First-principles data

Q: What does PBEsol give for Sn6Ru4Sc(001) (space group I-42m, No. 121) (thickness t = 14.6 Å)?
A: The density of states within about 0.2 eV of the Fermi energy is 0.512 states/eV per atom.

Q: What does HSE06 give for a neutral cobalt monovacancy in CoBaS2O8 (space group R-3, No. 148) (48-site supercell)?
A: The computed occupied-unoccupied gap is 0.000 eV, the cell spin magnetic moment is 11 μ_B and the maximum local spin moment is 3.084 μ_B.

Task: estimate the PBEsol result for the (001) surface of ZrFe4Si2 (space group P42/mnm) (5.5 Å film).
Answer: magnetic moment per atom 1.12 μ_B/atom

Task: estimate the MACE-MPA-0 (machine-learned potential) result for Pd3Pt4Ru(100) (space group I4/mmm, No. 139) (thickness t = 9.7 Å).
Answer: surface formation energy 1.98 J m-2

Task: estimate the r2SCAN result for Pt6Ba2GeAs(11-20) (space group R-3m, No. 166) (thickness t = 10.0 Å).
Answer: surface formation energy 0.89 J m-2

Q: What does PBEsol+D3(BJ) give for the (100) surface of SrO2 (space group Immm) (10.5 Å film)?
A: The electron affinity χ is 1.45 eV.

Task: estimate the HSE06 result for Cu2Nb(10-10) (space group P63/mmc, No. 194) (thickness t = 4.2 Å).
Answer: WF 3.77 eV

Q: What does r2SCAN give for germanium substituting for aluminum in AlGaHgTe4 (space group I-4, No. 82) (on 1 of 5 sublattice sites)?
A: The a-axis lattice constant is 6.220 Å, the c lattice constant is 11.97 Å, the ⟨d⟩ from the doped site to its 4 NNs is 2.759 Å and the volume change per atom is 0.575 %.

Q: What does HSE06 give for a neutral selenium monovacancy (site 3 of 3) in Hg2Cd3Se5 (space group Cm, No. 8) (30-site supercell)?
A: The average outward relaxation of the first-neighbor shell around the defect is -0.140 Å and the displacement d_max of the most displaced host atom is 0.828 Å.

Q: What does LDA give for the (11-20) surface of RbGeO6I (space group P312) (5.1 Å film)?
A: The ionization energy is 5.92 eV.

Q: What does SevenNet-0 (machine-learned potential) give for Ni2RhIr (space group I-4m2, No. 119)?
A: The bulk modulus B is 278 GPa.

Q: What does LDA give for the (010) surface of Pd5Te (space group Cmmm) (11.5 Å film)?
A: The WF is 5.02 eV.

Task: estimate the PBEsol result for AlHf4P (space group I422, No. 97) (remark: without LO-TO splitting).
Answer: highest phonon wavenumber at q = 0 (without LO–TO splitting) 362 cm^-1

Q: What does GW (G0W0 from r2SCAN) give for AgCNS (space group Pnnm, No. 58)?
A: The computed width of the largest electronic gap close to EF is 3.701 eV and the computed occupied-unoccupied gap is 3.701 eV.
Experimentally, AgCNS (C2/c) has a band gap of 3.4 eV (powder, nanostructure, diffuse reflectance).

Q: What does r2SCAN+D3(BJ)-ATM give for Al2CuAgS4 (space group I-42m, No. 121)?
A: The heat of formation is -0.95 eV atom⁻¹.

Q: What does r2SCAN give for LaIr2Ga2 (space group P4/nmm)?
A: The density of states within about 0.2 eV of the Fermi energy is 0.428 states/eV per atom.

Task: estimate the PET-OMAD-S (machine-learned potential) result for Al2Ga2Pt3IrZr4 (space group Imm2, No. 44).
Answer: shear modulus (VRH average) 42.00 GPa, Young's modulus (Voigt–Reuss–Hill average) 114.5 GPa, highest Gamma-point phonon wavenumber of the calculated cell 347.5 cm^-1, νH 0.363, speed of sound (longitudinal, polycrystalline) 4.211 km/s and polycrystalline shear wave velocity 1.952 km/s

Q: What does SevenNet-0 (machine-learned potential) give for Si2GeO6 (space group Cm, No. 8)?
A: The θD^el is 799.9 K.

Task: estimate the HSE06 result for Pt2WGe3 (space group Pmc21, No. 26).
Answer: computed VBM–CBM gap 0.00 eV

Q: What does vdW-DF3-opt2 give for aluminum substituting for tin in Hf4SnC2Bi (space group P-6m2, No. 187) (on 1 of 4 sublattice sites) (remark: doubtful: it includes the strain energy of another functional's geometry)?
A: The energy of substitution is 0.31 eV.

Task: estimate the optB88-vdW result for iridium substituting for yttrium in YB6 (space group Pm-3m, No. 221) (on 1 of 4 sublattice sites) (remark: doubtful: it includes the strain energy of another functional's geometry).
Answer: energy of substitution 5.03 eV

Task: estimate the r2SCAN result for In4NPAs2 (space group Pmm2, No. 25).
Answer: a-axis lattice constant 4.079 Å, b 8.231 Å and c lattice constant 5.728 Å

Task: estimate the PBEsol result for the (100) surface of Nb4Pt (space group Fmmm) (5.2 Å film).
Answer: surface formation energy 2.64 J m-2

Task: estimate the r2SCAN result for Sn2La2Sr(100) (space group P4/mbm, No. 127) (thickness t = 9.0 Å).
Answer: average distance from each atom to its closest neighbor 3.119 Å, height difference between the highest and lowest nuclei in the film 7.177 Å and shortest interatomic distance d_min 2.910 Å

Task: estimate the r2SCAN+SOC result for aluminum substituting for copper in B2 CuPd (space group Pm-3m, No. 221) (on 1 of 16 sublattice sites).
Answer: density of states within about 0.4 eV of the Fermi energy 0.573 states/eV per atom

Task: estimate the PBEsol result for AuPdSb4 (space group P4/mmm, No. 123).
Answer: bulk modulus B 92 GPa

Q: What does r2SCAN+SOC give for chlorine substituting for selenium in HgCu2SiSe2Te2 (space group C2, No. 5) (on 1 of 8 sublattice sites) (remark: doubtful: it includes the strain energy of another functional's geometry)?
A: The energy of substitution is 0.42 eV.

Task: estimate the PET-OMAD-S (machine-learned potential) result for Sn4AuPd (space group P4/mmm, No. 123).
Answer: heat of formation -0.30 eV atom⁻¹

Task: estimate the HSE06+D3 result for a 2D sheet of Bi2MgF12 (space group P-1, No. 2) (number of layers: 1).
Answer: computed VBM–CBM gap 4.98 eV

Task: estimate the TASK result for bromine substituting for sulfur (site 2 of 3) in CrY3BeS7 (space group P63, No. 173) (on 1 of 14 sublattice sites) (remark: not the ground state).
Answer: cell spin magnetic moment 7 μ_B and maximum local spin moment 3.662 μ_B

Q: What does r2SCAN give for zinc substituting for silicon in HP3-SiS2 (on 1 of 8 sublattice sites)?
A: The a-axis lattice constant is 5.413 Å, the c lattice constant is 9.079 Å, the ⟨d⟩ from the doped site to its 4 NNs is 2.305 Å and the volume change per atom is -0.860 %.

Q: What does MVS give for Hf4SiP(101) (space group P4/mcc, No. 124) (thickness t = 4.0 Å)?
A: The density of states within about 0.2 eV of the Fermi energy is 0.568 states/eV per atom.